Calculated properties

Formula, Space group, experimental value, Theory, Volume [Å³ per atom]
Ga(NH3)F3, Aem2, volume = 9.14 Å³/atom (diffraction), HSE06+D3, 9.0